First-principles data

| compound | space group | system | theory | remark | result | experiment |
|---|---|---|---|---|---|---|
| tetragonal WO₃ | P4/ncc, No. 130 | Mo(W), 1/8 substitution | HSE06@PBE | doubtful: the cells may differ in a second way, such as a distortion that only some of them made, so their differences needn't come from the stated change | computed largest E_g near the Fermi energy 2.977 eV; computed E_LUMO − E_HOMO 2.977 eV | undoped WO3 (phase not stated): band gap 2.8 eV (indirect, approximate) |
| Zn2SeTe | P-4m2 | neutral Se-on-Te antisite, 32-atom cell | HSE06@PBE | - | computed largest E_g near the Fermi energy 1.855 eV; computed E_LUMO − E_HOMO 1.855 eV | undoped ZnSe0.5Te0.5 (alloy, F-43m): band gap 2.3 eV |
| Li2In2SeS3 | C2 | neutral Se-on-S antisite (site 2 of 2), 48-atom cell | HSE06@PBE | - | computed largest E_g near the Fermi energy 2.959 eV; computed E_LUMO − E_HOMO 2.959 eV | - |
| In2AlPAs2 | Cm | Si substituting for P, 25% Si | DFT-PBE | - | computed largest E_g near the Fermi energy 0.309 eV; computed E_LUMO − E_HOMO 0.000 eV | - |
| Cd₂SSe | P4̄m2, No. 115 | - | DFT (LDA) | - | computed largest E_g near the Fermi energy 0.468 eV; computed E_LUMO − E_HOMO 0.468 eV | - |
| Cd₂BaP₂ | P3̄m1, No. 164 | - | DFT (LDA) | - | computed largest E_g near the Fermi energy 0.632 eV; computed E_LUMO − E_HOMO 0.632 eV | band gap 1.46 eV (powder, photoluminescence) |
| Zr₃HfO₈ | Amm2, No. 38 | Nb(Zr) (site 2 of 2), 1/6 substitution | DFT-PBE | - | computed largest E_g near the Fermi energy 3.240 eV; computed E_LUMO − E_HOMO 0.000 eV | - |
| GaAlO3 | Cm | - | HSE06@PBE | - | computed largest E_g near the Fermi energy 5.016 eV; computed E_LUMO − E_HOMO 5.016 eV | GaAlO3 (alloy, R-3c): band gap 6.45 eV (film, XPS energy-loss onset) |
| Ba2ZrSnO6 | P4/mmm | neutral O vacancy (next to 2 Sn), 30-atom cell | HSE06@PBE | - | computed largest E_g near the Fermi energy 2.543 eV; computed E_LUMO − E_HOMO 2.543 eV | undoped BaZr0.5Sn0.5O3 (alloy, Pm-3m): band gap 4.2 eV (UV-vis diffuse reflectance at room temperature) |
| SnGeO₄ | Cmmm, No. 65 | neutral Fᵢ, 24 atoms per supercell | AM05 | - | computed largest E_g near the Fermi energy 0.902 eV; computed E_LUMO − E_HOMO 0.902 eV | - |
| Mo₂S₃Se | P2₁/m, No. 11 | Te(Se), 1/4 substitution | GFN1-xTB (tight binding) | doubtful: it relaxed to a cell whose proportions differ from the given one's by over 8% | computed largest E_g near the Fermi energy 1.017 eV; computed E_LUMO − E_HOMO 1.017 eV | Mo2S3Se (alloy, P63/mmc): optical gap 1.79 eV (1 layer, photoluminescence) |
| MgNaBO₃ | C2/c, No. 15 | Ge(B), Ge doping level: 16.7% | PBE0@PBE | doubtful | computed largest E_g near the Fermi energy 2.703 eV | - |